DFT results

[SevenNet-l3i5 (machine-learned potential)] CsRbK2Ca4As4 (I4mm): formation energy = -0.85 eV/atom
[GGA-PBEsol] In3CuO (P4/mbm): calculated band gap = 0.00 eV
[HSE06+D3] Si2HCl5 (P21/c), +2.4% [001] uniaxial strain: longest distance from Cl to its first shell of neighbours = 2.038 Å
[PET-OMat-S (machine-learned potential)] W6Ru7 (R-3m): formation energy = 0.17 eV/atom
[r2SCAN+D3(BJ)] tantalum disulfide (R-3m), under +1.5% shear between [11-20] and [0001]: mean distance to the nearest neighbour = 2.465 Å, shortest distance from Ta to its first shell of neighbours = 2.465 Å, longest distance from Ta to its first shell of neighbours = 2.465 Å
[r²SCAN] CaScAl6 (P4/mmm), -3% biaxial strain in the (001) plane: density of states within about 0.2 eV of the Fermi level = 0.320 states/eV per atom, energy relative to the unstrained cell = 20.83 meV/atom, mean in-plane stress, positive in tension = -6.333 GPa
[r²SCAN] SrLa2Cu3Ag3 (P-62m): volume = 23.3 Å³/atom
[r2SCAN-L] cubic HfO2 (Fm-3m): volume = 10.7 Å³/atom [experiment: volume = 11.15 Å³/atom (diffraction)]
[r²SCAN] SiGe10C3 (Imm2) (remark: doubtful): density of states within about 0.4 eV of the Fermi level = 0.131 states/eV per atom
[PET-OMAD-S (machine-learned potential)] Pt5Pd2Zn (I4/mmm), +2.4% biaxial strain in the (100) plane, other dimensions held: energy relative to the unstrained cell = 23.63 meV/atom, mean in-plane stress, positive in tension = 10.13 GPa
[MS0] Pt5Au (P4/mmm): density of states within about 0.2 eV of the Fermi level = 1.362 states/eV per atom
[HSE] BeZnSn2As4 (I-42m): calculated band gap = 0.82 eV